{"formula": "HfTiCP", "sg": "P3m1", "xc": "PET-MAD-S 1.6 (machine-learned potential)", "frequency of the lowest Γ-point optical mode (negative values denote imaginary frequencies) [cm^-1]": 179.7}
{"formula": "Ti2AlC MAX phase", "sg": "P63/mmc", "lab value": "resistivity 36 μΩ cm (295 K), resistivity 22.7 μΩ cm (ceramic)", "xc": "DFT (r2SCAN)", "basal-plane resistivity due to electron-phonon scattering at 300 K [micro-ohm cm]": 8.394, "phonon-limited electrical resistivity ρ_c at 300 K [micro-ohm cm]": 32.36, "electron-phonon coupling constant λ": 0.162, "mean free path of electrons at 300 K [nm]": 15.68}
{"formula": "ordered Sn0.875Ge0.125", "sg": "P-43m", "xc": "DFT (PBEsol)", "N(E) within ~0.4 eV of E_F [states/eV per atom]": 0.102, "Hill shear modulus [GPa]": 23.19, "VRH-averaged elastic modulus E [GPa]": 59.20, "highest phonon frequency at q = 0 for the cell used in the calculation [cm^-1]": 201.9, "mixing energy relative to Ge and Sn in the Fd-3m structure [meV/atom]": 21.17, "isotropic Poisson ratio (VRH)": 0.276}
{"formula": "ordered Mg0.5Hg0.5S", "sg": "P-4m2", "case": "+1% biaxial strain parallel to (001)", "xc": "HSE06@PBE", "calculated E_g (direct) [eV]": 2.122}